First-principles data

TPSS predicts that hexagonal NiSi (nickel monosilicide) (space group P6_3/mmc, No. 194) (optimized from the NiAs prototype) has a density of states within about 0.2 eV of the Fermi energy of 0.446 states/eV per atom and a ⟨v_F⟩ of 6.965 10⁵ m/s.

When BaCoO3 (P63/mmc) is measured, the ordered moment is 0.53 μB (for Co, by neutron diffraction, on a powder). PBE+U predicts that hexagonal barium cobaltite has a density of states within about 0.2 eV of the Fermi energy of 0.315 states/eV per atom, a spin polarization around the Fermi energy of -97.43 % and a largest on-site spin moment of 0.843 μB.

PBEsol predicts that hexagonal Ti3Co3GeSi2 (space group P-6, No. 174) (+2.4% [1-100] uniaxial strain) has a density of states within about 0.2 eV of the Fermi energy of 0.834 states/eV per atom.

PBEsol predicts that monoclinic AsGa3N2Sb2 (space group Cm, No. 8) has a density of states within about 0.2 eV of the Fermi energy of 0.209 states/eV per atom.

r2SCAN gives cubic Mg7Nb (space group Fm-3m, No. 225) (remark: doubtful) a density of states within about 0.2 eV of the Fermi energy of 0.331 states/eV per atom.

PBE predicts that SrMnP2 (space group P4/nmm) (remark: not the ground state) has a density of states within about 0.2 eV of the Fermi energy of 0.819 states/eV per atom and a largest on-site spin moment of 1.878 μB.

PBEsol predicts that Ta3Sb2 (space group R-3m) (on the lattice of V3Sb2) has a density of states within about 0.2 eV of the Fermi energy of 0.592 states/eV per atom.

r2SCAN predicts that hexagonal BaAu2 (space group P6/mmm, No. 191) (remark: doubtful) has a density of states within about 0.2 eV of the Fermi energy of 0.283 states/eV per atom.

LDA gives trigonal ReMoS2Te2 (space group P3m1, No. 156) a density of states within about 0.2 eV of the Fermi energy of 0.417 states/eV per atom.

LDA gives monoclinic ordered PtS0.5Se1.5 (space group Cm, No. 8) ((100) in-plane biaxial strain of +0.8%) a density of states within about 0.2 eV of the Fermi energy of 0.212 states/eV per atom, a strain energy per atom of 1.311 meV atom⁻¹ and a mean in-plane stress σ_∥ (positive = tensile) of 1.401 GPa.

SCAN gives orthorhombic ordered Hf0.5Zr0.5WMo (space group Imm2, No. 44) a density of states within about 0.2 eV of the Fermi energy of 0.467 states/eV per atom.

PBE+SOC predicts that orthorhombic Ti2PdAu (space group Pmm2, No. 25) (uniaxial [001] strain of +1.5%, laterally clamped) has a density of states within about 0.2 eV of the Fermi energy of 1.149 states/eV per atom and a ⟨v_F⟩ of 2.557 10⁵ m/s.

SCAN predicts that TaNb3AsP3 (space group Cm) (+3% biaxial strain in the (001) plane) (remark: doubtful) has a density of states within about 0.2 eV of the Fermi energy of 0.130 states/eV per atom.

rev-vdW-DF2 gives hexagonal SbBN2 (space group P-6m2, No. 187) a density of states within about 0.2 eV of the Fermi energy of 0.412 states/eV per atom.

r2SCAN predicts that cubic NiV2 (space group Fm-3m, No. 225) has a density of states within about 0.2 eV of the Fermi energy of 1.704 states/eV per atom and a ⟨v_F⟩ of 2.498 10⁵ m/s.

rev-vdW-DF2 predicts that monoclinic ordered PtS0.5Se0.5Te (space group Pm, No. 6) ((001) in-plane biaxial strain of -1%) has a density of states within about 0.2 eV of the Fermi energy of 0.324 states/eV per atom, a strain energy per atom of 1.797 meV atom⁻¹ and a mean in-plane stress σ_∥ (positive = tensile) of -1.176 GPa.